With PBE, we obtain for ordered In0.6Al0.4As0.2Sb0.8 in R3m, rhombohedral a mean atomic volume of 32.8 Å^3/atom. With PBE, we obtain for LaGdCuO4 in I4mm, tetragonal (-1.5% (001) biaxial strain) a lattice parameter a of 3.904 angstrom, a lattice parameter c of 12.43 angstrom, a calculated density of 7.428 g/cm3, an average nearest-neighbor distance ⟨dNN⟩ of 2.152 angstrom, a minimum distance from Cu to its nearest neighbors of 1.952 angstrom and a first-shell Cu bond distance (max.) of 1.952 angstrom. With PBE, we obtain for TiNbCo4 in F-43m a lattice parameter a of 6.688 angstrom, a calculated density of 8.361 g/cm3, an average nearest-neighbor distance ⟨dNN⟩ of 2.492 angstrom, a minimum distance from Nb to its nearest neighbors of 2.774 angstrom and a first-shell Nb bond distance (max.) of 2.896 angstrom. With GFN1-xTB (tight binding), we obtain for ordered GaP0.5As0.5 in Cm, monoclinic (+3% (001) biaxial strain) a strain energy of 13.42 meV atom⁻¹ and an average of the two in-plane principal stresses (tension taken as positive) of 3.020 GPa. With PET-OMat-S (machine-learned potential), we obtain for ordered Ge0.625Si0.375 in R3m, rhombohedral a mean atomic volume of 22.4 Å^3/atom. With PBE, we obtain for Ag5InSn2 in Pmm2, orthorhombic (pressure: 4 GPa) a first-shell In bond distance (max.) of 3.173 angstrom and a ΔV/V0 of -5.109 %. With HSE06, we obtain for ordered ScGa0.5Al0.5O3 in Cm, monoclinic (-2% [010] uniaxial strain) (remark: doubtful: the k-points may have missed a band edge, or a crossing of bands) a calculated band gap of 4.65 eV. With PET-MAD-S 1.6 (machine-learned potential), we obtain for L12 ScIn3 (+1% (001) biaxial strain) a mean atomic volume of 22.8 Å^3/atom. Measurements on unstrained ScIn3 (Pm-3m) find a volume of 22.18 Å³/atom (diffraction). Calculations on K3ClI2 in P-3m1, trigonal with PBEsol yield an orientationally averaged effective hole mass (harmonic average) of 1.127 m₀, a shear modulus (VRH average) of 7.12 GPa, a Young's modulus E in the Hill approximation of 18.21 GPa, an elastic stiffness constant C11 of 22.42 GPa and an elastic stiffness constant C12 of 8.00 GPa. With PET-OMAD-S (machine-learned potential), we obtain for MgSnN2 in R3m, rhombohedral (pressure: 2.5 GPa) a mean atomic volume of 13.8 Å^3/atom. With r2SCAN, we obtain for HfWGa6 in C2/m, monoclinic a mean atomic volume of 15.8 Å^3/atom. With PBEsol, we obtain for CoPtGeSi in P21, monoclinic a density of electronic states g(E) within roughly 0.2 eV on either side of the Fermi level of 0.383 states/eV per atom.